{"formula": "selenious anhydride", "sg": "#87", "xc": "DD-r²SCANH with r²SCAN's spin-orbit coupling", "calculated band gap [eV]": 8.6}
{"formula": "HfCu₂", "sg": "#139", "xc": "DFT-r2SCAN", "calculated band gap [eV]": 0.0}
{"formula": "MgZn₃O₄", "sg": "#186", "xc": "DFT-HSE06", "calculated band gap [eV]": 3.2, "observed": "Mg0.25Zn0.75O (alloy, wurtzite, P63mc): band gap 3.8 eV (film, 300 K, optical absorption)"}
{"formula": "CdZnSn₂N₄", "sg": "#82", "xc": "DFT-HSE06", "calculated band gap [eV]": 0.9}
{"formula": "AlNbF₈", "sg": "#2", "xc": "G0W0 with spin-orbit coupling", "calculated band gap [eV]": 10.0}
{"formula": "CaCu₃Co₄O₁₂", "sg": "#204", "xc": "DFT-r2SCAN", "calculated band gap [eV]": 0.0}
{"formula": "PbTi₃O₇", "sg": "#11", "xc": "DD-r²SCANH with spin-orbit coupling", "calculated band gap [eV]": 3.7}
{"formula": "BiInHf₂O₈", "sg": "#3", "xc": "DFT-HSE06", "calculated band gap [eV]": 2.9}
{"formula": "Y₄AuS₂", "sg": "#63", "xc": "DFT-HSE06", "calculated band gap [eV]": 0.0}
{"formula": "beryllium dichloride", "sg": "#160", "xc": "DFT-HSE06", "calculated band gap [eV]": 4.9}
{"formula": "BaMoF₆", "sg": "#2", "xc": "DFT-HSE06", "calculated band gap [eV]": 2.2}
{"formula": "NaCa4GaAs2Te3", "sg": "P21/c", "xc": "r²SCAN+rVV10", "calculated band gap [eV]": 1.6}